Calculated properties

Within r²SCAN+U, cubic FeNaKRbF6 (space group F-43m) is found to have a crystal density of 3.59 g/cm3 and an E_compound − E_competing phases of 2 meV atom⁻¹.
Ba5Ca3Te8 (space group R-3m) was studied in r²SCAN+rVV10, where its crystal density equals 4.88 g/cm3, its E_compound − E_competing phases equals 37 meV atom⁻¹ and its E_coh equals 4.37 eV per atom.
HgInPSe (space group Pmn21) was studied in DFT-r2SCAN, where its bulk modulus K equals 55 GPa.
Within DFT-HSE06, CrPO4 (space group Imma) is found to have a calculated energy gap of 4.5 eV.
Within DFT-r2SCAN, the (111) face of monoclinic Ir3Ba2O10 (space group C2/m) (remark: perhaps lowered by a distortion) is found to have a specific surface energy of 0.9 J m-2.
Within DFT-r2SCAN, hexagonal SnNi3Ge2 (space group P6/mmm) is found to have an enthalpy of formation of -0.2 eV per atom.
Within DFT-HSE06, monoclinic GaZnGeN3 (space group Cc) is found to have a calculated energy gap of 3.2 eV. As measured, GaZnGeN3 (alloy, P63mc) has a band gap of 3.03 eV (diffuse reflectance).
Within r²SCAN+rVV10, trigonal AgCs6I5 (space group P-3m1) is found to have a bulk modulus K of 14 GPa.
rhombohedral ThLi8O6 (space group R-3) was studied in DFT-r2SCAN, where its volume per atom equals 10 Å³ per atom.
Within G0W0 with spin-orbit coupling, rhombohedral Ag2GeTeO6 (space group R3) is found to have a calculated energy gap of 2.2 eV.
The (21-30) surface of YSi2 (space group P6/mmm) was studied in DFT (LDA), where its specific surface energy equals 0.9 J m-2.
Within DFT-r2SCAN, hexagonal PtBaO3 (space group P63cm) is found to have an enthalpy of formation of -1.7 eV per atom.
Within r²SCAN+rVV10, tetragonal La2SiO8S (space group I-4) is found to have an enthalpy of formation of -3.0 eV per atom.
BaSrTaNbO7 (space group Cm) was studied in DFT-r2SCAN, where its calculated energy gap equals 2.3 eV.
Within B3LYP, tetragonal MgCu32Sr15O32 (space group P-4m2) is found to have a crystal density of 5.28 g/cm3 and an E_compound − E_competing phases of 23 meV atom⁻¹.
The (112) face of tetragonal Al2ZrSi (space group I4/mmm) was studied in DFT-r2SCAN, where its electron work function equals 4.2 eV.
Within DFT-r2SCAN, Hf3Zr2Hg4C4 (space group R-3m) is found to have a net spin moment of 0.0 Bohr magnetons per atom.
Within r²SCAN+rVV10, hexagonal Hf3Mg2Na (space group P-6m2) is found to have a volume per atom of 24 Å³ per atom.
tetragonal Co2Hf2SbAs (space group I-42d) was studied in DFT-r2SCAN, where its net spin moment equals 0.0 Bohr magnetons per atom.
Within DFT-r2SCAN, the (0001) surface of Eu3Sc4O9 (space group R3) (remark: may be polar) is found to have a specific surface energy of 1.2 J m-2.
The (001) face of orthorhombic Ti2LuN2 (space group Immm) was studied in DFT-r2SCAN, where its electron work function equals 2.4 eV.
double perovskite OsYBa2O6 was studied in DFT-r2SCAN, where its volume per atom equals 15 Å³ per atom.
hexagonal MoCuN2 (space group P-6m2) was studied in DFT-r2SCAN, where its calculated energy gap equals 0.0 eV.
orthorhombic Au5MgRa3 (space group Pmmn) was studied in DFT-r2SCAN, where its surface energy for the energetically favored orientation and termination equals 0.28 J m-2 and its work function Φ for the most stable facet and termination equals 2.08 eV.
Within DFT-r2SCAN, cubic W17Ti15 (space group Fm-3m) is found to have a crystal density of 12.39 g/cm3, an E_compound − E_competing phases of 41 meV atom⁻¹, an E_coh of 6.44 eV per atom and a Fermi-level density of states of 0.93 per eV per atom.
The (10-10) face of hexagonal Ru3Ni17Y4 (space group P-62m) was studied in DFT-r2SCAN, where its specific surface energy equals 2.1 J m-2.
monoclinic W3TeS5 (space group Cm) was studied in DD-RSH-CAM with spin-orbit coupling, where its calculated excess of the smallest direct bandgap over the fundamental bandgap at the DD-RSH-CAM level equals 0.34 eV.
Within r²SCAN+rVV10, rhombohedral Th2SrN3F (space group R-3m) is found to have a bulk modulus K of 130 GPa.
Within DFT-r2SCAN, triclinic ZnTlKB2O5 (space group P-1) is found to have a net spin moment of 0.0 Bohr magnetons per atom.
Within DFT-r2SCAN, orthorhombic Al5Re3Sm4 (space group Amm2) is found to have a bulk modulus K of 108 GPa.
Within r²SCAN+rVV10, La3GaTe2 (space group Fddd) is found to have an enthalpy of formation of -1.5 eV per atom.
rhombohedral In2MgTe4 (space group R-3m) was studied in r²SCAN+rVV10, where its enthalpy of formation equals -0.6 eV per atom.